DFT results

| formula | symmetry | system | theory | remark | result | measured |
|---|---|---|---|---|---|---|
| Co4NiGe | P-6m2 | - | DFT-LDA | - | density of states within about 0.2 eV of the Fermi level 1.454 states/eV per atom; spin polarisation near the Fermi level -66.10 %; largest spin moment on one atom 1.383 μB | - |
| cubic La2CoFeO6 | #225 | - | PET-OMat-S (machine-learned potential) | - | shear modulus (Hill average) 95.19 GPa; Young's modulus (Hill average) 241.3 GPa; elastic constant C11 322.5 GPa; elastic constant C12 98.25 GPa; elastic constant C44 85.32 GPa; Poisson's ratio (Hill average) 0.268 | - |
| ScPtNiSi2 | I4mm | - | DFT (PBEsol) | - | density 7.872 g/cm³; mean distance to the nearest neighbour 2.419 Å; lattice constant a 3.798 Å; lattice constant c 10.38 Å; mean distance from the Sc site to its 18 nearest neighbours 3.169 Å | - |
| SnS | P-6m2 | - | MACE-MPA-0 (machine-learned potential) | without LO-TO splitting | top optical phonon 103 cm-1 | - |
| rhombohedral ordered Ga0.5Al0.5N | #166 | - | DFT (PBEsol) | - | lowest optical phonon at the zone centre (negative if imaginary) 195.6 cm⁻¹; mean electronic relative permittivity 6.321; long-wavelength refractive index (mean over directions) 2.514; birefringence (extraordinary less ordinary index) 0.012 | Ga0.5Al0.5N (alloy, P63mc): electronic permittivity = 4.4 (film, in the basal plane, infrared ellipsometry) |
| trigonal ordered Hg0.5Cd0.5S0.75Se0.25 | #156 | - | Stillinger-Weber (force field) | - | shear modulus (Hill average) 29.94 GPa; Young's modulus (Hill average) 77.19 GPa; elastic constant C11 102.9 GPa; elastic constant C12 40.83 GPa; elastic constant C13 38.02 GPa; elastic constant C33 109.0 GPa | - |
| orthorhombic Se | #55 | - | r2SCAN+D3(BJ) | - | density of states within about 0.2 eV of the Fermi level 0.458 states/eV per atom | - |
| orthorhombic ordered GaTe0.25Se0.25S0.5 | #42 | - | DFT (PBEsol) | - | calculated band gap 0.00 eV | - |
| rhombohedral BiSb7 | #160 | - | MACE-MPA-0 (machine-learned potential) | - | shear modulus (Hill average) 14.46 GPa; Young's modulus (Hill average) 38.18 GPa; elastic constant C11 67.48 GPa; elastic constant C12 24.37 GPa; elastic constant C13 27.14 GPa; elastic constant C33 38.02 GPa | - |
| orthorhombic ordered InOCl0.5Br0.5 | #25 | - | LDA (VWN) | - | calculated smallest direct gap 1.966 eV | - |
| monoclinic SnMgGe2N4 | #8 | (001) plane strained biaxially by -1.2% | DFT (PBE) | - | calculated band gap 0.64 eV | - |
| Ga8TeSe7 | P3m1 | +1% uniaxial strain along [11-20] | PBE+D3(BJ) | - | volume 25.3 Å³/atom | - |
| tetragonal WMoAgAl5 | #123 | - | DFT-LDA | - | bulk modulus 161 GPa | - |
| orthorhombic ScHf2Nb | #25 | - | DFT (PBE) | without LO-TO splitting | top optical phonon 197 cm-1 | - |
| In4SbP3 | P-43m | - | SevenNet-l3i5 (machine-learned potential) | - | volume 28.8 Å³/atom | - |
| hexagonal TiSi | #194 | - | DFT-LDA | doubtful | density of states within about 0.2 eV of the Fermi level 0.579 states/eV per atom | - |
| monoclinic B3N2P | #8 | - | HSE06@PBE | - | calculated smallest direct gap 2.567 eV | - |
| monoclinic ordered Hf0.25Zr0.75O2 | #6 | - | MACE-MPA-0+D3(BJ) (machine-learned potential) | - | energy of formation -3.62 eV/atom | - |
| monoclinic CrPt2CoO4 | #12 | (001) plane strained biaxially by +0.75% | DFT (PBEsol) | - | longest distance from O to its first shell of neighbours 2.007 Å; strain normal to the (001) plane -0.864 % | - |
| B2 CoAl | Pm-3m | - | WC+SOC | - | density of states within about 0.2 eV of the Fermi level 0.447 states/eV per atom; mean Fermi velocity 3.074 10⁵ m/s | - |
| MnFePtNi5 | Immm | - | LDA (VWN) | - | density of states within about 0.4 eV of the Fermi level 0.936 states/eV per atom; spin polarisation near the Fermi level -13.07 %; largest spin moment on one atom 3.116 μB | - |
| YPtBi | F-43m | - | optB88-vdW | - | calculated band gap 0.00 eV | - |
| trigonal ordered Mg0.5Zn0.5O | #156 | under biaxial strain of +3% in the (0001) plane, other dimensions fixed | DFT (PBEsol) | - | mean electron mass 0.23 m_e | - |
| trigonal ordered In0.5Ga0.5P | #156 | - | MACE-MPA-0 (machine-learned potential) | - | volume 23.8 Å³/atom | - |